DFT results

Within DFT (r2SCAN), the point defect Rb(Ba) in double perovskite Ba₂MnMoO₆ (12.5% Rb-doped) (remark: doubtful: the average over energy may be far from the value at the Fermi level itself, and can even change the other way) is found to have a spin polarization near the Fermi level of 94.95 %.
Within DFT-PBE, the (110) surface of InN in F-43m (8.9 Å film) is found to have a surface energy per unit area of 1.27 J m⁻².
The neutral point defect Siᵢ in Zr₆Co₄GeSi₅ in No. 8 (vs. pure elements, 48 atoms/cell) was studied in DFT-PBEsol, where its defect formation energy equals 0.87 eV.
The (0001) surface of akimotoite (MgSiO3) in R-3 (18.3 Å film) was studied in DFT (r2SCAN), where its mean NN distance equals 1.807 angstrom, its slab thickness between the outermost nuclei equals 16.45 angstrom and its minimum interatomic distance equals 1.741 angstrom.
Within DFT (LDA), bcc Fe is found to have a DOS within ~0.4 eV of E_F of 1.015 states/eV per atom, a spin polarization near the Fermi level of 27.05 % and a largest on-site spin moment of 2.035 μB. In the lab, it shows an ordered moment of 2.2 μB (for Fe, neutron scattering).
Within DFT-PBEsol, Rb₂AgInBr₆ in No. 225 is found to have a mean atomic volume of 32.0 Å3/atom.
The (100) surface of CaNi2Si2 in I4/mmm (4.0 Å film) was studied in DFT (LDA), where its vacuum work function equals 3.98 eV.
Within HSE03, a (11-20) film of LiSn2As2 (about 8 Å thick, with Zn for the outermost Sn) (remark: doubtful: the step to a band edge, which was taken from another method's bands, may not hold here) is found to have a CBM depth below vacuum of 4.33 eV.
The point defect O(N) (site 1 of 3) in Hf₂Ti₃N₅ in No. 12 (substituted fraction x = 1/15) was studied in AM05 (remark: doubtful: it includes the strain energy of another functional's geometry), where its substitution energy equals -1.32 eV.
BiAs in No. 160 was studied in PET-OMat-S (machine-learned potential), where its ΔH_f equals 0.00 eV atom⁻¹.
A neutral N vacancy (next to 6 Zr) in Zr2TiN3 in P-3m1 (24-atom cell, from the pure elements) was studied in MACE-MPA-0 (machine-learned potential), where its defect formation energy equals 3.09 eV.
TiVGe2Si2 in F222 was studied in DFT-PBEsol, where its bulk modulus B_0 equals 153 GPa.
Within DFT-PBEsol, the (001) surface of ZrGeO4 in I41/a (13.2 Å film) is found to have a CBM depth below vacuum of 3.65 eV.
Within DFT-PBE, Sr₂ZrTiO₆ in No. 225 is found to have a mean atomic volume of 13.3 Å3/atom.
Within DFT-PBE, Zn substituting for Al (site 2 of 2) in InGaAl2Sb4 in P1 (1 in 8) (remark: doubtful) is found to have a substitution energy of 0.38 eV.
WSiC₂ in No. 156 was studied in rSCAN, where its DOS within ~0.4 eV of E_F equals 0.324 states/eV per atom.
The point defect Ga(Zn) (10-fold site) in Lu₂Zn₁₇ in No. 166 (substituted fraction x = 1/34) was studied in DFT (r2SCAN) (remark: doubtful: it includes the strain energy of another functional's geometry), where its substitution energy equals 0.27 eV.
PtNiSi in No. 216 was studied in DFT (LDA) (remark: doubtful: it includes the strain energy of another functional's geometry), where its ΔH_f equals -0.57 eV atom⁻¹.
the (010) Nb₂V₂CN₃ surface in No. 8 (7.6 Å slab) was studied in DFT-PBE, where its surface energy per unit area equals 2.24 J m⁻².
Within DFT-PBEsol, HfZrS₄ in No. 7 (remark: doubtful) is found to have an ε_s of 24.3.
A (001) film of SnO₂ (roughly 8 Å in thickness, outermost Sn sites occupied by Ge) was studied in PBE+D3(BJ), where its calculated E_g^dir equals 0.638 eV.
the (010) TiNb₂CN₂ surface in No. 44 (6.5 Å slab) was studied in DFT-PBE, where its DOS within ~0.2 eV of E_F equals 0.365 states/eV per atom.
CsRbPt3S4 in Fmm2 was studied in DFT-PBEsol, where its lattice parameter along the a axis equals 6.401 angstrom, its lattice constant b equals 10.87 angstrom, its unit cell dimension c equals 13.28 angstrom, its crystal density equals 6.698 g/cm³, its mean NN distance equals 2.624 angstrom and its minimum interatomic distance equals 2.341 angstrom.
the (110) HfZrO₄ surface in No. 88 (3.5 Å slab) was studied in DFT (LDA), where its IP equals 6.33 eV.